Computed values

At the DFT (LDA) level, the (101) surface of Hf4FeSi [P4/mcc] (8.2 Å film) shows a DOS near E$_{F}$ (about ±0.2 eV) of 1.117 states/eV per atom. At the r2SCAN+rVV10 level, the (100) facet of Mn$_{3}$Co$_{4}$Ga [I4/mmm] (4.0 Å thick layer) shows a DOS near E$_{F}$ (about ±0.2 eV) of 0.735 states/eV per atom, a spin polarization around the Fermi energy of -43.56 % and a largest atomic spin magnetic moment of 4.122 μB. At the BEEF-vdW level, the (100) surface of SrPdNiGa5 [Imm2] (10.0 Å film) shows a DOS near E$_{F}$ (about ±0.2 eV) of 0.479 states/eV per atom. Experimentally, YMn2Ge2 (I4/mmm) has an ordered moment of 2.23 μB (for Mn, 2 K, neutron powder diffraction). According to DFT-HSE06, YMn2Ge2 [I4/mmm] has a DOS near E$_{F}$ (about ±0.2 eV) of 0.389 states/eV per atom, a spin polarization around the Fermi energy of -38.22 % and a largest atomic spin magnetic moment of 3.710 μB. According to DFT-PBEsol, the (10$\bar{1}$0) facet of SrMg$_{2}$Ag$_{2}$Sn$_{2}$ [R$\bar{3}$m] (4.1 Å thick layer) (remark: doubtful) has a DOS near E$_{F}$ (about ±0.2 eV) of 0.426 states/eV per atom. At the DFT-r2SCAN level, the (100) facet of Ca$_{2}$Al$_{3}$ [Fdd2] (12.7 Å thick layer) shows a DOS near E$_{F}$ (about ±0.2 eV) of 0.580 states/eV per atom. At the r2SCAN+SOC level, the (010) facet of Ca$_{3}$Pd$_{4}$Sn$_{2}$ [C2/m] (4.5 Å thick layer) (remark: doubtful) shows a DOS near E$_{F}$ (about ±0.2 eV) of 0.374 states/eV per atom. At the DFT (LDA) level, the (110) facet of MgScNiCu [F$\bar{4}$3m] (4.4 Å thick layer) shows a DOS near E$_{F}$ (about ±0.2 eV) of 0.819 states/eV per atom. Measurements on FeAl (Pm-3m) find an ordered moment of 0 μB (for Fe). At the DFT-PBEsol level, FeAl [Imma] shows a DOS near E$_{F}$ (about ±0.2 eV) of 0.832 states/eV per atom, a Fermi velocity averaged over the Fermi surface of 2.825 10⁵ m/s, a spin polarization around the Fermi energy of -33.37 % and a largest atomic spin magnetic moment of 1.768 μB. At the r2SCAN+rVV10 level, the (10$\bar{1}$0) facet of WRu$_{5}$ [P$\bar{6}$2m] (8.2 Å thick layer) shows a DOS near E$_{F}$ (about ±0.2 eV) of 1.209 states/eV per atom. According to DFT-HSE06, YAg8 [I4/mmm] has a DOS near E$_{F}$ (about ±0.2 eV) of 0.332 states/eV per atom. Experimentally, NpAs (Fm-3m) has an ordered moment of 2.5 μB (for Np, 4.2 K). According to DFT (LDA), NpAs [Fm-3m] has a DOS near E$_{F}$ (about ±0.2 eV) of 3.940 states/eV per atom, a Fermi velocity averaged over the Fermi surface of 0.788 10⁵ m/s, a spin polarization around the Fermi energy of 90.42 % and a largest atomic spin magnetic moment of 3.519 μB. According to HISS, the (110) surface of SrMg4 [I4/m] (15.2 Å film) has a DOS near E$_{F}$ (about ±0.2 eV) of 0.478 states/eV per atom. At the DFT-r2SCAN level, the (11-20) surface of SrAl2H2 [P-3m1] (13.5 Å film) shows a DOS near E$_{F}$ (about ±0.2 eV) of 0.255 states/eV per atom. According to DFT-r2SCAN, the (110) facet of Ir$_{4}$Co [I4/m] (4.2 Å thick layer) has a DOS near E$_{F}$ (about ±0.2 eV) of 1.439 states/eV per atom, a spin polarization around the Fermi energy of -16.85 % and a largest atomic spin magnetic moment of 2.046 μB. At the vdW-DF2 level, the (110) surface of Hf5NbRh4 [P4/mmm] (7.0 Å film) (remark: doubtful) shows a DOS near E$_{F}$ (about ±0.2 eV) of 0.977 states/eV per atom. According to DFT-r2SCAN, the (001) facet of Ta$_{8}$Nb$_{3}$ [C2/m] (10.9 Å thick layer) has a DOS near E$_{F}$ (about ±0.2 eV) of 1.210 states/eV per atom. At the DFT-r2SCAN level, the (100) facet of VW$_{3}$N$_{4}$ [Imm2] (5.7 Å thick layer) shows a DOS near E$_{F}$ (about ±0.2 eV) of 0.515 states/eV per atom. At the DFT-PBEsol level, the (100) facet of Pd$_{4}$Sn [Fdd2] (4.8 Å thick layer) (remark: doubtful: the cells may differ in a second way, such as a distortion that only some of them made, so their differences needn't come from the stated change) shows a DOS near E$_{F}$ (about ±0.2 eV) of 0.724 states/eV per atom. At the r2SCAN+SOC level, Au$_{5}$Cu [P$\bar{6}$2m] shows a DOS near E$_{F}$ (about ±0.2 eV) of 0.304 states/eV per atom. According to DFT-r2SCAN, the (110) surface of TaNbW2 [Fm-3m] (4.5 Å film) has a DOS near E$_{F}$ (about ±0.2 eV) of 1.232 states/eV per atom. According to r2SCAN+SOC, the (110) facet of HfPdCuGa [F$\bar{4}$3m] (4.4 Å thick layer) has a DOS near E$_{F}$ (about ±0.2 eV) of 0.588 states/eV per atom. According to DFT (LDA), the (110) facet of Hf$_{4}$Pd [I4/mmm] (9.0 Å thick layer) has a DOS near E$_{F}$ (about ±0.2 eV) of 1.086 states/eV per atom. According to HISS, the (100) surface of W5Ag [Cmmm] (9.1 Å film) has a DOS near E$_{F}$ (about ±0.2 eV) of 0.637 states/eV per atom.